First-principles data

Formula  Symmetry  Theory  Remark  Result  experimental value
Fe3CoPtNi  P3m1  PET-OMat-S (machine-learned potential)  -  Hill-averaged shear modulus G_H 52.22 GPa; polycrystalline Young's modulus (Hill) 142.4 GPa; c11 287.6 GPa; c12 128.0 GPa; c13 100.5 GPa; c33 338.6 GPa  -
LaY3Se4  Pm-3m  PET-OMat-S (machine-learned potential)  -  Hill-averaged shear modulus G_H 18.56 GPa; polycrystalline Young's modulus (Hill) 51.31 GPa; c11 173.7 GPa; c12 21.84 GPa; c44 3.04 GPa; Voigt-Reuss-Hill Poisson ratio ν_VRH 0.382  -
Ga2S3  R-3c  DFT (LDA)  -  Hill-averaged shear modulus G_H 33.93 GPa; polycrystalline Young's modulus (Hill) 91.60 GPa; c11 166.3 GPa; c12 89.62 GPa; c13 59.28 GPa; c33 168.4 GPa  -
Cs2CdSeSO6  R3m  DFT-PBEsol  -  Hill-averaged shear modulus G_H 18.36 GPa; polycrystalline Young's modulus (Hill) 47.60 GPa; maximum phonon frequency at Γ (simulation cell) 900.1 cm^-1; excess enthalpy over a mechanical mixture of R-3m Cs2CdSe2O6 and R-3m Cs2CdS2O6 1.956 meV per atom; Voigt-Reuss-Hill Poisson ratio ν_VRH 0.296; longitudinal wave velocity of the polycrystalline aggregate 3.589 km/s  -
Al2InGa2P5  Imm2  GFN1-xTB (tight binding)  -  Hill-averaged shear modulus G_H 35.32 GPa; polycrystalline Young's modulus (Hill) 90.97 GPa; maximum phonon frequency at Γ (simulation cell) 402.7 cm^-1; excess enthalpy over a mechanical mixture of I-4m2 In3Ga2P5 and I-4m2 Al3Ga2P5 -66.59 meV per atom  -
Si3GeC4  P-43m  DFT-PBEsol  -  Hill-averaged shear modulus G_H 176.4 GPa; polycrystalline Young's modulus (Hill) 414.4 GPa; maximum phonon frequency at Γ (simulation cell) 801.8 cm^-1; excess enthalpy over a mechanical mixture of F-43m SiC and F-43m GeC 5.145 meV per atom; Voigt-Reuss-Hill Poisson ratio ν_VRH 0.175; empirically estimated Vickers hardness 26.63 GPa  -
ZnSnBr6  R3  PBE+D3(BJ)  -  Hill-averaged shear modulus G_H 8.38 GPa; polycrystalline Young's modulus (Hill) 21.22 GPa; c11 39.38 GPa; c12 15.04 GPa; c13 4.23 GPa  -
Ag3Al4  C2/m  EAM (force field)  doubtful: it relaxed to a cell whose proportions differ from the given one's by over 8%  Hill-averaged shear modulus G_H 29.64 GPa; polycrystalline Young's modulus (Hill) 81.18 GPa  -
InAlGa2As3Sb  Cm  DFT-PBEsol  doubtful  Hill-averaged shear modulus G_H 32.63 GPa; polycrystalline Young's modulus (Hill) 82.77 GPa; Voigt-Reuss-Hill Poisson ratio ν_VRH 0.268; empirically estimated Vickers hardness 4.927 GPa; longitudinal wave velocity of the polycrystalline aggregate 4.497 km/s; transverse acoustic velocity v_T in polycrystalline form 2.530 km/s  -
Si3GeSn2  P3m1  DFT-PBE  -  Hill-averaged shear modulus G_H 38.20 GPa; polycrystalline Young's modulus (Hill) 94.16 GPa; c11 110.7 GPa; c12 35.58 GPa; c13 26.94 GPa; c33 127.7 GPa  -
CuAu-type CuInSe2  -  r²SCAN+rVV10  doubtful  Hill-averaged shear modulus G_H 21.11 GPa; polycrystalline Young's modulus (Hill) 57.07 GPa; c11 101.6 GPa; c12 37.51 GPa; c13 54.67 GPa; c33 81.01 GPa  CuInSe2 (I-42d): shear modulus 21.81 GPa (polycrystal, 295 K, from pulse-echo speeds of sound); CuInSe2 (chalcopyrite, I-42d): Young's modulus 68.8 GPa (ultrasound)
CoNi4  C2/m  EAM (force field)  -  Hill-averaged shear modulus G_H 80.82 GPa; polycrystalline Young's modulus (Hill) 210.8 GPa; Voigt-Reuss-Hill Poisson ratio ν_VRH 0.304; longitudinal wave velocity of the polycrystalline aggregate 5.676 km/s; transverse acoustic velocity v_T in polycrystalline form 3.012 km/s; Debye temperature from elastic wave velocities 451.3 K  -
TiMo3CN  Imm2  PET-OMAD-S (machine-learned potential)  -  Hill-averaged shear modulus G_H 113.9 GPa; polycrystalline Young's modulus (Hill) 294.7 GPa  -
In2PAs  Pmn2_1  GFN1-xTB (tight binding)  -  Hill-averaged shear modulus G_H 19.63 GPa; polycrystalline Young's modulus (Hill) 53.14 GPa; Voigt-Reuss-Hill Poisson ratio ν_VRH 0.353; empirically estimated Vickers hardness 2.965 GPa; longitudinal wave velocity of the polycrystalline aggregate 4.115 km/s; transverse acoustic velocity v_T in polycrystalline form 1.960 km/s  -
Ga4SbAs3  P-43m  DFT-PBEsol  -  Hill-averaged shear modulus G_H 37.21 GPa; polycrystalline Young's modulus (Hill) 93.60 GPa; excess enthalpy over a mechanical mixture of F-43m GaSb and F-43m GaAs 22.51 meV per atom; Voigt-Reuss-Hill Poisson ratio ν_VRH 0.258; empirically estimated Vickers hardness 5.618 GPa; longitudinal wave velocity of the polycrystalline aggregate 4.628 km/s  -
Sn2SiGe3  Cm  PET-MAD-S 1.6 (machine-learned potential)  -  Hill-averaged shear modulus G_H 30.61 GPa; polycrystalline Young's modulus (Hill) 77.70 GPa; maximum phonon frequency at Γ (simulation cell) 371.1 cm^-1; excess enthalpy over a mechanical mixture of Cm SnSi2 and Cm SnGe2 -0.271 meV per atom; Voigt-Reuss-Hill Poisson ratio ν_VRH 0.269; empirically estimated Vickers hardness 4.622 GPa  -
Ga3Al2BP6  Cm  PET-OMAD-S (machine-learned potential)  -  Hill-averaged shear modulus G_H 51.84 GPa; polycrystalline Young's modulus (Hill) 130.2 GPa; maximum phonon frequency at Γ (simulation cell) 613.5 cm^-1; excess enthalpy over a mechanical mixture of R3m GaBP2 and R3m GaAlP2 -6.453 meV per atom  -
In2Ga2AlAs4P  Cm  SevenNet-l3i5 (machine-learned potential)  -  Hill-averaged shear modulus G_H 29.95 GPa; polycrystalline Young's modulus (Hill) 76.55 GPa; maximum phonon frequency at Γ (simulation cell) 341.2 cm^-1; excess enthalpy over a mechanical mixture of Cm In2Ga2AlP5 and Cm In2Ga2AlAs5 2.713 meV per atom  -
NbMnB2  Amm2  PET-OMat-S (machine-learned potential)  -  Hill-averaged shear modulus G_H 165.2 GPa; polycrystalline Young's modulus (Hill) 401.9 GPa; Voigt-Reuss-Hill Poisson ratio ν_VRH 0.217; longitudinal wave velocity of the polycrystalline aggregate 8.110 km/s; transverse acoustic velocity v_T in polycrystalline form 4.877 km/s; Debye temperature from elastic wave velocities 742.2 K  -
ScIn3O6  R3  DFT-PBE  -  Hill-averaged shear modulus G_H 63.34 GPa; polycrystalline Young's modulus (Hill) 167.4 GPa; c11 265.4 GPa; c12 135.8 GPa; c13 103.5 GPa; c33 211.4 GPa  -
Be2Pb2AsP3  R3m  PET-OMAD-S (machine-learned potential)  -  Hill-averaged shear modulus G_H 32.57 GPa; polycrystalline Young's modulus (Hill) 83.62 GPa; c11 111.6 GPa; c12 38.26 GPa; c13 36.98 GPa; c33 133.5 GPa  -
NbW2CN2  P-6m2  PET-MAD-S 1.6 (machine-learned potential)  -  Hill-averaged shear modulus G_H 168.6 GPa; polycrystalline Young's modulus (Hill) 421.9 GPa; c11 469.2 GPa; c12 177.2 GPa; c13 164.5 GPa; c33 610.0 GPa  -
AlIn2F9  P-3m1  DFT-PBEsol  -  Hill-averaged shear modulus G_H 42.93 GPa; polycrystalline Young's modulus (Hill) 113.1 GPa; maximum phonon frequency at Γ (simulation cell) 677.4 cm^-1; Voigt-Reuss-Hill Poisson ratio ν_VRH 0.317; longitudinal wave velocity of the polycrystalline aggregate 6.496 km/s; transverse acoustic velocity v_T in polycrystalline form 3.363 km/s  -
Mg2TiSnO6  R3  DFT-PBEsol  -  Hill-averaged shear modulus G_H 80.08 GPa; polycrystalline Young's modulus (Hill) 205.9 GPa; maximum phonon frequency at Γ (simulation cell) 670.0 cm^-1; excess enthalpy over a mechanical mixture of R-3 MgSnO3 and R-3 MgTiO3 28.59 meV per atom; Voigt-Reuss-Hill Poisson ratio ν_VRH 0.285; longitudinal wave velocity of the polycrystalline aggregate 7.459 km/s  -